Computed values

[hybrid DFT (HSE06)] low-temperature Ni3Sn2: ρ_calc = 9.20 g/cm³, E_compound − E_competing phases = -20 meV per atom
[DFT (r2SCAN)] WRe7 (space group #225), (211) slab: surface energy = 3.46 J/m²
[r²SCAN+rVV10] CdBeSiTe4 (space group #82): ρ_calc = 5.26 g/cm³, E_compound − E_competing phases = 20 meV per atom, cohesive energy = 3.16 eV per atom
[DFT (r2SCAN)] RbMgAlP2 (space group #13): ΔEf = -0.80 eV per atom
[r²SCAN+rVV10] Pb2SF2 (space group #139): ΔEf = -1.74 eV per atom
[DFT (r2SCAN)] MgSiAs2 (space group #33): incompressibility = 65 GPa
[DFT (r2SCAN)] Ni4Ga3Si (space group #146): volume = 11.9 A^3/atom
[hybrid DFT (HSE06)] AlGeTe (space group #164): calculated electronic band gap = 1.18 eV
[DFT (r2SCAN)] Sr4MgTe5 (space group #79): magnetization M = 0.00 Bohr magnetons per atom
[r²SCAN+rVV10] (N2O)(CF4)2(PF5)5 (space group Cm): magnetization M = 0.00 Bohr magnetons per atom
[DFT (r2SCAN)] Ga16Al15Si2As31 (space group #1): ΔEf = -0.50 eV per atom
[r²SCAN+rVV10] TiSn6O8 (space group #216), (551) slab (remark: may be polar): surface energy = 0.52 J/m²
[r²SCAN+rVV10] KNaBa5Sc4Sn4 (space group I4mm) (remark: the magnetic order is undecided): max. atomic moment = 0.44 μB, μ0M = 0.07 T, abs(P(EF)) = 56 %, energy advantage of parallel spin alignment over the best alternative arrangement = 0.0 meV per magnetic atom
[hybrid DFT (HSE06)] CrAsO4 (space group #62) (remark: the magnetic order is undecided): max. atomic moment = 2.41 μB, μ0M = 0.00 T, energy advantage of parallel spin alignment over the best alternative arrangement = -1 meV per magnetic atom
[r²SCAN+rVV10] YInP2 (space group P3m1), (01-11) surface: surface energy = 0.83 J/m²
[DFT (r2SCAN)] YF3 (space group #165): volume = 11.5 A^3/atom [expt.: YF3 (Pnma): volume 11.95 Å³/atom (diffraction)]
[r²SCAN+rVV10, with faces that a learned potential relaxed and DFT didn't] BaW2O7 (space group #147): E_form of a 5 nm particle from MLFF-relaxed slabs not re-relaxed in DFT = -2.538 eV per atom
[DFT (r2SCAN)] Ge3Si (space group #156): magnetization M = 0.00 Bohr magnetons per atom
[DFT (r2SCAN)] Sr5LaAlHf3Ge2O18 (space group #11): high-frequency relative permittivity = 4.07, lowest zone-centre optical mode frequency = -63 1/cm, highest zone-centre vibrational frequency including the LO shift = 833 1/cm
[DFT (r2SCAN)] Th3MnSi5 (space group #43): incompressibility = 110 GPa
[DFT (r2SCAN)] Ge3Te2O12 (space group #148), (10-11) slab: valence band maximum below the vacuum level = 8.91 eV
[DFT (r2SCAN)] LuNiIn2 (space group #63), (130) slab, no spin: surface energy = 1.12 J/m²
[DFT (r2SCAN)] perovskite SrMoO3 (space group #221): max. atomic moment = 0.78 μB, μ0M = 0.00 T, abs(P(EF)) = 0.00 %, energy advantage of parallel spin alignment over the best alternative arrangement = -95.6 meV per magnetic atom
[DFT (r2SCAN)] Ho5Th3Ir2Al2 (space group #216): ρ_calc = 10.55 g/cm³, E_compound − E_competing phases = 67 meV per atom, DOS at EF = 0.75 per eV per atom
[DFT (r2SCAN)] DyPdSb (space group #186): ρ_calc = 9.65 g/cm³, E_compound − E_competing phases = 63 meV per atom, DOS at EF = 0.07 per eV per atom
[RPBE] Tc3As7 (space group #229), (211) slab: RPBE adsorption energy of H = 0.07 eV
[hybrid DFT (HSE06)] TlSr2OsMo2O12 (space group #15): calculated min. direct gap = 0.85 eV
[DFT (PBEsol)] HfW7 (space group #229): incompressibility = 291 GPa
[DFT (r2SCAN)] Y2ThNi2 (space group Immm): magnetization M = 0.00 Bohr magnetons per atom
[the study of a defect (r²SCAN+rVV10, against HSE06's band edges)] CuZn2ScO4 (space group #164), substitutional Li impurity at the Zn site: formation energy of the dopant with the Fermi level at midgap = -0.06 eV
[DFT (r2SCAN)] HfZr2 (space group Cmcm), (111) surface: surface energy = 2.02 J/m²
[optB86b-vdW] SbSe2 (space group #12): ρ_calc = 5.72 g/cm³, E_compound − E_competing phases = 0 meV per atom